Ba7B16O31 in C2
functional: DFT-r2SCAN
static dielectric constant κ: 6.8

CaBAsO5 in P3_1
functional: DFT-r2SCAN
E_form: -2.37 eV per atom

Li4(BH4)Cl3 in P31c
functional: DFT-r2SCAN
calculated band gap: 6.99 eV

Sn2CrTlSe6 in P-31m
functional: r²SCAN+rVV10
magnetic moment: 0.00 Bohr magnetons per atom

PdMg4Ca in Pmma
functional: DFT-r2SCAN
density: 2.87 g/cm^3
formation energy ΔE_cp relative to the most competing phases: 11 meV per atom
cohesive energy (E_coh): 2.50 eV per atom
DOS at E_F: 0.48 per eV per atom

Ni2In-type dimagnesium silicide
functional: DFT-r2SCAN
E_form: 0.00 eV per atom
experiment: Mg2Si (Fm-3m): formation enthalpy = -67 kJ/mol, or -0.23 eV/atom

InZn2AgSe4 in I-4
functional: DFT-r2SCAN
density: 5.52 g/cm^3
formation energy ΔE_cp relative to the most competing phases: 12 meV per atom
cohesive energy (E_coh): 2.97 eV per atom

Cs2CdO2 in I4/mmm
functional: DFT-HSE06
calculated band gap: 3.07 eV